Within r2SCAN, the (100) face of orthorhombic CoFe intermetallic (Cmmm, #65) (9.9 Å thick film) (remark: doubtful: it includes the strain energy of another functional's geometry) is found to have a surface energy of 2.77 J/m2.
Within PBEsol, the (110) surface of CsCl-type RuSi (Pm-3m) (8.2 Å film) is found to have a density of states within about 0.2 eV of the Fermi level of 0.416 states/eV per atom.
A neutral monovacancy (V_{Mn}) in cubic Mn (Fm-3m, #225) (27-atom cell, μ_i = μ_i(pure element)) was studied in SevenNet-l3i5 (machine-learned potential), where its formation energy equals 1.10 eV.
Experiment gives Cu (fcc, Fm-3m) a mean surface energy of 1.75 J/m². The (11-20) surface of hcp Cu (P63/mmc) (7.7 Å film) was studied in SevenNet-l3i5 (machine-learned potential), where its surface energy equals 1.61 J/m2.
Within LDA, an Ag dopant on a Li site (Ag_{Li}) in rock-salt LiCl (1/27 substitution) (remark: doubtful: it includes the strain energy of another functional's geometry) is found to have a substitution energy of 3.33 eV.
Within r2SCAN, monoclinic indium gallium sulfide (InGaS3) (C2/m, #12) (remark: doubtful) is found to have a hole mass (harmonic mean over directions) of 1.021 m_e.
rhombohedral Si2CGe (R3m, #160) was studied in PBEsol, where its density of states within about 0.2 eV of the Fermi level equals 0.241 states/eV per atom and its mean Fermi velocity equals 8.319 10⁵ m/s.
The (100) face of tetragonal lithium beryllium phosphide (LiBeP) (P4/nmm, #129) (3.6 Å thick film) was studied in PBE, where its mean distance to the nearest neighbour equals 2.208 Å, its distance between the film's outermost nuclei equals 1.653 Å and its shortest distance between two atoms equals 2.108 Å.
Within MACE-MPA-0 (machine-learned potential), monoclinic iridium palladium nickel germanide (Ir2PdNiGe4) (Pm, #6) is found to have a formation energy of -0.35 eV/atom.
Within LDA, a sheet of 4H-SnS2 (number of layers: 1) (remark: doubtful: it includes the strain energy of another functional's geometry) is found to have a formation energy of -0.46 eV/atom.
Within LDA, a (001) film of titanium ruthenium germanide (TiRuGe) (approximately 12 Å thick, indexed in the ordered unit cell, with Ta on the outermost Ti sites) is found to have a calculated band gap of 0.00 eV.
When AlN (P63mc) is measured, the formation enthalpy is -318 kJ/mol (298.15 K). zinc-blende AlN was studied in MACE-MPA-0+D3(BJ) (machine-learned potential), where its formation energy equals -1.54 eV/atom.
Experiment gives undoped Al2O3 (α (corundum), R-3c) a band gap of 9.0 eV (approximate value). Within PBE, a Si dopant on an Al site (Si_{Al}) (5-fold site) in rhombohedral aluminum oxide (Al2O3) (R3m, #160) (1/14 substitution) is found to have a calculated widest gap near the Fermi level of 3.728 eV and a calculated gap between filled and empty levels of 0.000 eV.
The (10-10) face of NiAs-type TiS (8.3 Å thick film) was studied in PET-OMAD-S (machine-learned potential), where its surface energy equals 1.08 J/m2.
triclinic In2Ga3AsN4 (P1, #1) was studied in PET-MAD-S 1.6 (machine-learned potential), where its formation energy equals -0.29 eV/atom.
The (100) face of ε-Cu3Sn (Pmmn, #59) (4.2 Å thick film) was studied in LDA, where its work function equals 4.80 eV.
orthorhombic titanium hafnium tin sulfide (Ti2HfSnS8) (C222, #21) was studied in PET-OMAD-S (machine-learned potential) (remark: doubtful: the cell and its end members may not have kept one structure), where its energy of mixing from TiSnS4 and TiHfS4 in the I-4m2 structure equals 12.27 meV/atom.
Within PBE, Mg2CdZnS4 (I-42m) (under +1.2% of biaxial strain in the (001) plane) is found to have a lattice constant a of 5.781 Å and a lattice constant c of 11.09 Å.
The (11-20) face of rhombohedral cadmium zinc selenide (CdZnSe2) (R3m, #160) (12.6 Å thick film) was studied in PBE, where its ionization potential equals 5.68 eV.
The (100) face of tetragonal titanium niobium oxide (TiNbO4) (I-4m2, #119) (5.9 Å thick film) was studied in PBEsol, where its magnetic moment equals 0.02 μB/atom.
As measured, undoped YInO3 (P63cm) has a band gap of 3.8 eV (powder, diffuse reflectance edge). Within TPSS, a neutral In vacancy (V_{In}) in rhombohedral yttrium indium oxide (YInO3) (R32, #155) (30-atom simulation cell) is found to have a calculated widest gap near the Fermi level of 2.295 eV and a calculated gap between filled and empty levels of 0.000 eV.
Within PBE+D3, a neutral Se-on-Te antisite (next to 1 Bi and 2 In) in a sheet of Bi2InSbTe3Se3 (20-atom cell) (remark: doubtful) is found to have an electron affinity of 4.77 eV.
The (110) face of BC8 Ge (H-capped slab of thickness 5.0 Å) was studied in PBE, where its calculated smallest direct gap equals 1.387 eV.
Within r2SCAN, a N dopant on an O site (N_{O}) (next to 3 Cd and 1 Zn) in hexagonal cadmium zinc oxide (CdZn2O3) (P6_3mc, #186) (1/18 substitution) is found to have a net spin moment of the cell of 1.002 μB and a largest spin moment on one atom of 0.488 μB.